Computed values

SnSr$_{2}$O$_{4}$ (space group P4$_{2}$/ncm) | hybrid DFT (HSE06) | calculated least direct gap 4.57 eV [measured: SnSr2O4 (Cmce): optical gap = 4.6 eV (roughly, at an unstated temperature, by optical absorption)]
CaTl$_{2}$Te$_{2}$ (space group R-3m) | r2SCANh | calculated least direct gap 1.92 eV | density 6.62 g/cm³ | energy above competing phases 17 meV/atom
RhAsSe (space group P213) | hybrid DFT (HSE06) | calculated least direct gap 1.96 eV
Ti$_{2}$O$_{3}$F$_{2}$ (space group Immm) | hybrid DFT (HSE06) | calculated least direct gap 4.29 eV
In7AlO12 (space group I41/acd) | hybrid DFT (HSE06) | calculated least direct gap 2.65 eV
Li$_{2}$GeSe$_{3}$ (space group Pmmn) | DFT (r2SCAN) | calculated least direct gap 0.74 eV | calculated band gap with spin-orbit coupling 0.73 eV
Ga5Se6 (space group P-3) | hybrid DFT (HSE06) | calculated least direct gap 1.27 eV | density 4.65 g/cm³ | energy above competing phases 87 meV/atom
ordered SnAs$_{1.5}$P$_{0.5}$ (space group Imm2) | hybrid DFT (HSE06) | calculated least direct gap 1.76 eV | density 4.91 g/cm³
GeSi$_{4}$Se$_{6}$ (space group F-43m) | DFT (r2SCAN) | calculated least direct gap 1.77 eV
BaSr3Zn4Sn19 (space group R3) | hybrid DFT (HSE06) | calculated least direct gap 0.25 eV
ZrAt$_{2}$ (space group P6$_{3}$/mmc) | HSE06+D3 | calculated least direct gap 1.28 eV | density 9.24 g/cm³ | energy above competing phases 21 meV/atom
InRbCsSb$_{2}$ (space group Pnma) | hybrid DFT (HSE06) | calculated least direct gap 1.42 eV
GaIn$_{3}$LiP$_{3}$TeS (space group Imm2) | hybrid DFT (HSE06) | calculated least direct gap 1.24 eV
La$_{2}$PbS$_{4}$ (space group I-42d) | hybrid DFT (HSE06) | calculated least direct gap 3.08 eV | calculated band gap with spin-orbit coupling 2.55 eV
La2Ti4O11 (space group R-3c) | hybrid DFT (HSE06) | calculated least direct gap 3.77 eV | calculated band gap with spin-orbit coupling 3.71 eV
SnGaNaP$_{2}$ (space group P6$_{3}$mc) | hybrid DFT (HSE06) | calculated least direct gap 1.71 eV | density 3.94 g/cm³ | energy above competing phases 17 meV/atom